Within PBEsol, manganese thiochromite (MnCr2S4) [C2/m, #12] ([010] axis strained by +2.4%, remaining dimensions unchanged) is found to have a max. atomic spin moment ms of 3.679 Bohr magnetons, a strain energy per atom of 3.313 meV atom⁻¹ and a uniaxial stress (tension positive) of 3.154 GPa. As measured, unstrained MnCr2S4 (Fd-3m) has an ordered moment of 4.7 μB (powder, for Mn, 4.2 K, neutron diffraction).
Co2Cr3NiO8 [R-3m] was studied in r2SCAN, where its max. atomic spin moment ms equals 2.800 Bohr magnetons.
Within PBE+U, Sr2MnAlO5 [Ima2] is found to have a max. atomic spin moment ms of 3.850 Bohr magnetons.
SrFe2Si2O8 [P-3, #147] was studied in PBE+U, where its max. atomic spin moment ms equals 4.270 Bohr magnetons.
CuAlCr4S8 [F-43m, #216] (biaxially strained by +1% in the (111) plane) was studied in PBE0, where its max. atomic spin moment ms equals 3.125 Bohr magnetons. Experiment gives unstrained CuAlCr4S8 (F-43m) an ordered moment of 2.2 μB (for Cr, 2 K, powder neutron diffraction).
Within r2SCAN, RbK3Cr2F12 [P-4m2, #115] is found to have a max. atomic spin moment ms of 1.950 Bohr magnetons.
Within PBEsol, CaFeSi2O6 hedenbergite (antiferromagnetic order between adjacent (001) planes) is found to have a max. atomic spin moment ms of 3.330 Bohr magnetons.
VMnB3 [Cmcm, #63] was studied in PBE, where its max. atomic spin moment ms equals 1.820 Bohr magnetons.
Within PBE, Co20Zn3C6 [Fm-3m, #225] is found to have a max. atomic spin moment ms of 1.240 Bohr magnetons.
CdNi2P2O8 [Fddd] was studied in r2SCAN, where its max. atomic spin moment ms equals 1.700 Bohr magnetons.
Within HSE06, Cr2SbTe [P-6m2, #187] (biaxially strained by +2.4% in the (0001) plane, cell otherwise fixed) is found to have a max. atomic spin moment ms of 3.805 Bohr magnetons.
Within PBE+U, Gd4Ni3Al16 [P4/mmm, #123] is found to have a max. atomic spin moment ms of 6.920 Bohr magnetons.
EuAu2Al2 [P4/nmm] was studied in PBE+U, where its max. atomic spin moment ms equals 6.720 Bohr magnetons.
Within PBE+U, BaLaMnO4 [Aem2, #39] is found to have a max. atomic spin moment ms of 3.980 Bohr magnetons.
Within PBE+U, NaCrF3 [Cmcm, #63] is found to have a max. atomic spin moment ms of 3.618 Bohr magnetons.
Within mBJ, Co3O4 [Fd-3m] (at 1.5 GPa) is found to have a max. atomic spin moment ms of 3.074 Bohr magnetons. As measured, Co3O4 (spinel, Fd-3m) has an ordered moment of 3.26 μB (for Co, 4.2 K, Co2+ on tetrahedral A sites).